| crystal | symmetry | system | theory | remark | result | measured |
|---|---|---|---|---|---|---|
| BaPbS2 | R-3m | -2% uniaxial strain along [11-20] | PBEsol | - | volume 28.7 Å³ per atom | - |
| B1 NaH | - | ε_biax = -1% in the (001) plane | PBE | - | volume 14.0 Å³ per atom | unstrained NaH (Fm-3m): volume = 14.53 Å³/atom (diffraction) |
| Mo2SSe2Te | P21/m | ε_biax = +2.4% in the (001) plane | vdW-DF-cx | - | calculated band gap 0.47 eV | - |
| lanthanum lutetium oxide LaLuO3 | P3m1 | - | PBEsol | - | mean electron effective mass 1.10 electron masses | - |
| P-Cu2WS4 | - | +3% biaxial strain in (001), no Poisson relaxation | PBE+D3(BJ) | - | calculated band gap 1.26 eV | unstrained Cu2WS4 (I-42m): band gap = 2.1 eV (powder, diffuse reflectance) |
| aluminum gallium nitride AlGa2N3 | P3m1 | - | HSE06@PBE | - | calculated smallest direct gap 3.631 eV | AlGa2N3 (alloy, P63mc): band gap = 4.09 eV (film, photoluminescence peak) |
| ScAlIn2O6 | R3 | - | PBEsol | - | volume 11.2 Å³ per atom | - |
| yttrium scandium indium nitride YSc2InN4 | Cmme | - | PBE | - | hole mass (harmonic mean over directions) 0.370 m_e | - |
| Sn4SSe3 | P4/mmm | fixed Pb4SSe3 cell | PBEsol | - | lowest optical phonon at the zone centre (negative if imaginary) -88.29 cm⁻¹ | - |
| Sn2F3I | Cmcm | +0.5% axial strain in the [100] direction | LDA | - | hole mass (harmonic mean over directions) 0.555 m_e; energy relative to the unstrained cell 0.131 meV/atom; uniaxial stress, positive in tension 0.401 GPa | - |
| SnGeO2 | P4/nmm | ε_biax = -1.5% in the (001) plane | HSE06@PBE | - | calculated band gap 1.34 eV | - |
| yttrium scandium aluminum nitride YSc3Al2N6 | P3m1 | P3m1 atomic arrangement with 8% mixed pairs | PET-OMAD-S (machine-learned potential) | - | formation energy -1.71 eV per atom | - |
| SnSi4Ge5 | I-4m2 | ε_biax = -1.5% in the (001) plane | PET-OMAD-S (machine-learned potential) | - | volume 22.2 Å³ per atom | - |
| Bi2ScFeO6 | R3 | +1% biaxial strain in the (11-20) plane | PET-OMat-S (machine-learned potential) | - | energy relative to the unstrained cell 1.281 meV/atom; mean in-plane stress, positive in tension 1.524 GPa | - |
| D019 Fe3Sn | P63/mmc | +0.5% biaxial strain in the (0001) plane | PBE | - | lattice constant a 5.491 Å; lattice constant c 4.295 Å; density 8.476 g/cm³; mean distance to the nearest neighbour 2.542 Å; shortest distance from Sn to its first shell of neighbours 2.750 Å; longest distance from Sn to its first shell of neighbours 2.766 Å | unstrained Fe3Sn (Ni3Sn type, P63/mmc): a = 5.46 Å (high-temperature phase) |
| NiMn | R-3m | -3% biaxial strain in the (0001) plane | LDA | - | volume 9.6 Å³ per atom | unstrained NiMn (P4/mmm): volume = 11.89 Å³/atom (diffraction) |
| yttrium oxide YO | F-43m | ε_biax = -2% in the (110) plane | PBEsol | - | density 5.033 g/cm³; mean distance to the nearest neighbour 2.239 Å; shortest distance from O to its first shell of neighbours 2.239 Å; longest distance from O to its first shell of neighbours 2.243 Å; strain normal to the (110) plane 1.812 % | - |
| intermetallic LiAgCu | Imma | - | LDA | - | density of states within about 0.2 eV of the Fermi level 0.313 states/eV per atom | - |
| Ni8Ge5Si3 | Pm | shear strain of +4.5% between the [100] and [010] directions | PBE | - | mean distance to the nearest neighbour 2.325 Å; shortest distance from Ge to its first shell of neighbours 2.345 Å; longest distance from Ge to its first shell of neighbours 2.868 Å | - |
| Ga3AlO6 | R3 | - | r2SCAN | - | bulk modulus 240 GPa | - |
| CuGe2HfO5 | P3m1 | - | PBE | - | net magnetic moment 0.00 μB per atom | - |
| KScHf2O6 | Amm2 | - | MACE-MPA-0+D3(BJ) (machine-learned potential) | - | volume 13.8 Å³ per atom | - |
| Sn2SSe | P21/m | - | TASK | doubtful | mean electron effective mass 0.26 electron masses | - |
| Mo4SSeTe6 | Pm | +1% [010] uniaxial strain, lateral dimensions fixed | r2SCAN+D3(BJ) | - | mean distance to the nearest neighbour 2.628 Å; shortest distance from Mo to its first shell of neighbours 2.431 Å; longest distance from Mo to its first shell of neighbours 2.727 Å | - |